| compound | space group | case | lab value | method | remark | result |
|---|---|---|---|---|---|---|
| CdFO4TiY | Pnma | - | - | DFT-r2SCAN | - | net spin moment 0.00 μ_B/atom |
| lithium vanadium fluoride Li2VF6 | P-1 | (001) surface | - | r2SCAN+rVV10 | - | semilocal IP 7.61 eV; electron affinity χ from a semilocal functional 7.23 eV |
| α-AlLiO2 | - | - | AlLiO2 (P41212): formation enthalpy = -1190 kJ/mol, or -3.08 eV/atom (298 K, Kubaschewski's thermochemical tables) | r2SCAN+rVV10 | - | E_f -3.01 eV per atom |
| nickel antimonide Ni3Sb | Pm-3m | (111) surface | - | DFT-r2SCAN | on (111), nearest to Ni | Ea(H2S* dissociation, r2SCAN) 0.07 eV; ETS for H2S dissociation in r2SCAN -0.24 eV; final-state energy for H2S dissociation onto adjacent sites (r2SCAN) -1.47 eV |